* CsAgI2 (Cmcm): r²SCAN+rVV10 average volume per atom 39.8 A^3/atom
* Mg2ScNbO6 (No. 146): r²SCAN+rVV10 density ρ 4.29 g cm⁻³, E_coh per atom 6.41 eV per atom
* BaSb2O4 (No. 11): DFT-r2SCAN hole effective mass in the heaviest direction 34.69 m_0, energy separation between the highest and second-highest valence bands at the VBM k-point 0.41 eV, minimum interband spacing to the next-higher band over near-edge electron states 0.31 eV, minimum splitting between the top two valence bands near the VBM 0.08 eV, average effective mass of the heavier carrier 1.66 m_0, average effective mass m* of the heavier charge carrier relative to that of the lighter one 1.10
* TlCdCl3 (No. 62): r²SCAN+rVV10 density ρ 5.46 g cm⁻³, signed distance to the hull of all other phases (positive above) -30 meV atom⁻¹, E_coh per atom 2.90 eV per atom [experimental value: TlCdCl3 (phase not stated): density 5.31 g/cm³]
* YB3O6 (P-6c2): DFT-r2SCAN (remark: without LO-TO splitting) top zone-centre optical mode 1535 1/cm
* OsB2 (P63/mmc): HSE06+D3 average volume per atom 8.7 A^3/atom [experimental value: OsB2 (Pmmn): volume 9.14 Å³/atom (diffraction)]
* Cs2P3 (Fmmm): r²SCAN+rVV10 with independent particles and r²SCAN+rVV10's gap high-frequency dielectric constant ε_∞ in the independent-particle approximation 6.50, spread of the absorption onset energy E_onset between polarisations 0.26 eV
* Mg3GeSe4 (No. 160): DFT-HSE06 calculated energy band gap 0.19 eV